{"formula": "HfSiO4", "sg": "I41/amd", "xc": "HSE06+BSE", "binding energy of the first direct exciton [eV]": 1.007, "lowest bright exciton energy [eV]": 6.156, "real part of the complex refractive index at 589 nm with excitonic effects": 2.061}
{"formula": "PtNiS4", "sg": "No. 10", "xc": "HSE06+D3(BJ)", "lowest optical-branch frequency at the BZ center (negative for an imaginary mode) [cm-1]": 155.6}
{"formula": "LaTlO3", "sg": "P63/mmc", "xc": "r2SCAN+D3(BJ)", "remark": "doubtful", "directional harmonic mean hole mass ⟨1/mh*⟩⁻¹ [mₑ]": 3.598}
{"formula": "cubic zirconium carbide", "xc": "rSCAN", "electronic DOS in a window of about ±0.2 eV centered on the Fermi energy [states/eV per atom]": 0.134}
{"formula": "MoVB4", "sg": "No. 71", "xc": "PET-OMat-S (machine-learned potential)", "Hill shear modulus [GPa]": 163.0, "VRH-averaged elastic modulus E [GPa]": 407.8, "νH": 0.251, "polycrystalline longitudinal sound velocity [km/s]": 8.819, "S-wave velocity of the polycrystalline material [km/s]": 5.086, "θD from the mean sound velocity [K]": 828.7}
{"formula": "AlS (aluminum monosulfide)", "sg": "No. 12", "xc": "rVV10", "ω_max(Γ) of the simulation cell [cm-1]": 481.0}
{"formula": "TaNb6Pd", "sg": "No. 200", "xc": "DFT-LDA", "electronic DOS in a window of about ±0.2 eV centered on the Fermi energy [states/eV per atom]": 1.396}
{"formula": "Ga2Al2As3Sb", "sg": "No. 42", "xc": "HISS", "me* [mₑ]": 0.15}
{"formula": "NaLi2LaP2", "sg": "No. 164", "xc": "r2SCAN meta-GGA", "me* [mₑ]": 0.49}
{"formula": "InCl (indium(I) chloride)", "sg": "No. 194", "xc": "DFT-LDA", "lowest optical-branch frequency at the BZ center (negative for an imaginary mode) [cm-1]": -60.00}
{"formula": "CdHgZn6S8", "sg": "No. 156", "xc": "HSE06 hybrid DFT", "computed energy band gap [eV]": 1.87}
{"formula": "zinc-blende ZnSe", "measured": "highest zone-centre phonon = 205 cm⁻¹ (zinc blende, powder, 300 K, Raman scattering)", "xc": "optB88-vdW", "remark": "without LO-TO splitting", "ω_max(Γ) [cm-1]": 195}
{"formula": "Mg2AuGaS4", "sg": "No. 121", "xc": "PET-MAD-S 1.6 (machine-learned potential)", "mean atomic volume [Å³ per atom]": 21.9}
{"formula": "half-Heusler TiPtGe", "sg": "F-43m", "case": "+2% uniaxial strain along [001], other dimensions held", "xc": "HSE06 hybrid DFT", "computed Eg^dir [eV]": 2.530, "strain energy [meV per atom]": 5.301, "applied uniaxial stress (σ > 0 for tension) [GPa]": 4.477}
{"formula": "Mg2Cd3Se5", "sg": "R-3m", "xc": "optB88-vdW", "computed energy band gap [eV]": 0.28}
{"formula": "Al3B2As5", "sg": "No. 44", "case": "on the lattice of Ga3B2As5", "xc": "DFT (PBEsol)", "remark": "without LO-TO splitting", "ω_max(Γ) [cm-1]": 613}
{"formula": "LaMn2Ga2", "sg": "I4/mmm", "xc": "r2SCAN meta-GGA", "remark": "not the ground state", "electronic DOS in a window of about ±0.2 eV centered on the Fermi energy [states/eV per atom]": 0.596, "electron spin polarization in an energy window around EF [%]": 16.22, "maximum spin magnetic moment on a single atom [μB]": 4.005}
{"formula": "LaRu2Si2N", "sg": "No. 139", "case": "+1.5% uniaxial strain along [110]", "xc": "PET-OMat-S (machine-learned potential)", "mean atomic volume [Å³ per atom]": 16.3}
{"formula": "Ba2Cu3AgO4", "sg": "No. 12", "case": "at 3 GPa", "xc": "r2SCAN meta-GGA", "mean atomic volume [Å³ per atom]": 16.3}
{"formula": "Ge2N2O", "sg": "No. 36", "case": "-2% uniaxial strain along [010]", "xc": "PET-MAD-S 1.6 (machine-learned potential)", "strain energy [meV per atom]": 2.366, "applied uniaxial stress (σ > 0 for tension) [GPa]": -2.726}
{"formula": "cubic strontium titanate", "case": "+2.25% shear strain between [110] and [001]", "measured": "unstrained SrTiO3 (cubic perovskite, Pm-3m): electronic permittivity = 5.1 (single crystal, ellipsometry); unstrained SrTiO3 (cubic, Pm-3m): refractive index = 2.409 (at 589 nm, synthetic)", "xc": "r2SCAN meta-GGA", "lowest optical-branch frequency at the BZ center (negative for an imaginary mode) [cm-1]": -103.5, "⟨ε∞⟩": 5.642, "n_avg (long-wavelength limit, mean over directions)": 2.375}
{"formula": "Ag2AuIn", "sg": "P4/mmm", "xc": "DFT (PBEsol)", "lowest optical-branch frequency at the BZ center (negative for an imaginary mode) [cm-1]": 76.15, "ab-plane electron-phonon resistivity at 300 K [μΩ cm]": 5.659, "ρph(300 K) along c [μΩ cm]": 6.464, "dimensionless electron–phonon coupling λel-ph": 0.344, "electronic MFP λe (T = 300 K) [nm]": 16.16}
{"formula": "BAl3PSb3", "sg": "No. 160", "xc": "HSE12s", "mean atomic volume [Å³ per atom]": 24.8}
{"formula": "Sr2Au2ZnSi5", "sg": "No. 38", "xc": "HSE12+SOC", "remark": "doubtful", "formation energy referenced to the I4mm phases of SrAuZn3 and SrAuSi3 [meV per atom]": 36.88}
{"formula": "chalcopyrite beryllium silicon nitride", "sg": "No. 122", "case": "+2% biaxial strain in the (110) plane", "xc": "r2SCAN meta-GGA", "remark": "without LO-TO splitting", "ω_max(Γ) [cm-1]": 875}
{"formula": "SrMoF6", "sg": "No. 149", "case": "+0.8% biaxial strain in the (11-20) plane", "xc": "HSE06 hybrid DFT", "net spin moment [μ_B/atom]": 0.25}
{"formula": "Rb2ZnCl2Br2", "sg": "I4/mmm", "xc": "DFT (PBEsol)", "mean atomic volume [Å³ per atom]": 29.4}
{"formula": "SrTe3", "sg": "P4/mbm", "xc": "evGW0@r2SCAN", "remark": "doubtful: the cell's symmetry or starting geometry may have kept it from a lower structure", "computed energy band gap [eV]": 1.43}
{"formula": "YAgSeS", "sg": "P3m1", "xc": "rMS-RPBEl", "E_form [eV/atom]": -1.25}
{"formula": "ReCoGe", "sg": "No. 194", "xc": "DFT (PBEsol)", "E_form [eV/atom]": 0.12}
{"formula": "zinc-blende aluminum arsenide", "sg": "No. 216", "measured": "static permittivity = 10.06 (zincblende)", "xc": "DFT (PBEsol)", "low-frequency dielectric constant": 11.5}
{"formula": "reidite (ZrSiO4)", "sg": "I41/a", "case": "+1.6% biaxial strain in the (001) plane", "xc": "rigid-ion Morse (force field)", "strain energy [meV per atom]": 9.316, "mean biaxial stress (tension positive) [GPa]": 9.104}